How well do first-principles methods describe Nb2CuC (P63/mmc)?

Lattice constant c: calculated: r²SCAN 13.16 Å | expt.: 13.587 Å (powder, X-ray diffraction)
Lattice constant a: calculated: r²SCAN 3.13 Å | expt.: 3.153 Å (powder, X-ray diffraction)